Calculated properties

Calculations on KNaCdSnS4 in I-4 with hybrid DFT (HSE06) yield a theoretical smallest direct gap of 3.105 eV and a hole mass (harmonic mean over directions) of 0.956 m_e.
With DFT (r2SCAN), we obtain for Sc2TiPd in P4/mmm a formation energy of -0.4 eV per atom.
Calculations on Li8SnSiO8 in Amm2 with GW (G₀W₀@HSE06) yield a theoretical smallest direct gap of 6.860 eV.
Calculations on AmOCl in P4/nmm (+2.25% uniaxial strain along [110], other dimensions held) with mBEEF (remark: doubtful) yield a density of states within about 0.2 eV of the Fermi level of 1.465 states/eV per atom and a spin polarisation near the Fermi level of 100 %.
Calculations on HfZr2MoN4 in C2 with DFT-PBEsol yield a density of 9.474 g/cm³, a mean distance to the nearest neighbour of 2.195 Å, a lattice constant a of 6.361 Å, a lattice constant b of 12.61 Å, a lattice constant c of 5.488 Å and a β of the conventional cell of 125.2 °.
With DFT-PBEsol, we obtain for Si2C3 in C2/m (+2% uniaxial strain along [100]) a hole mass (harmonic mean over directions) of 0.428 m_e, an energy relative to the unstrained cell of 4.715 meV/atom and a uniaxial stress, positive in tension of 7.570 GPa.
With rev-vdW-DF2, we obtain for Ni3Se4 in R-3m a volume of 17 Å³ per atom. Experiment gives Ni3Se4 (C2/m) a volume of 16.79 Å³/atom (diffraction).
With WC, we obtain for ScSiIO6 in P312 a theoretical smallest direct gap of 1.814 eV.
With DFT-PBEsol, we obtain for NiAgSn2 in P21/m (-1.5% uniaxial strain along [010]) a lattice constant a of 5.529 Å, a lattice constant b of 4.000 Å, a lattice constant c of 7.214 Å, a density of 9.008 g/cm³, a mean distance to the nearest neighbour of 2.663 Å and a shortest distance from Sn to its first shell of neighbours of 2.639 Å.
With DFT-PBEsol, we obtain for Fe3Sn in Pm-3n a magnetic moment of 1.8 μB per atom. Experiment gives Fe3Sn (P63/mmc) a net moment of 1.7 μB/atom (at 2 K, by SQUID magnetometry, on a single crystal).
With DFT-PBEsol, we obtain for Zr4Fe2IrRh in P4/mmm a volume of 17 Å³ per atom.
Calculations on SrZn3Ga in I4mm (+1.5% biaxial strain in the (110) plane) with DFT (r2SCAN) yield a lattice constant a of 4.356 Å, a lattice constant c of 10.77 Å, a density of 5.751 g/cm³, a mean distance to the nearest neighbour of 2.724 Å, a shortest distance from Ga to its first shell of neighbours of 2.577 Å and a longest distance from Ga to its first shell of neighbours of 2.609 Å.